First-principles data

Q: What does PBEsol give for hexagonal C40 TiSi$_2$ (under 3 GPa)?
A: The volume is 13.6 Å³/atom.
In experiments on TiSi2 (Fddd) at ambient pressure, the volume is 14.14 Å³/atom (diffraction).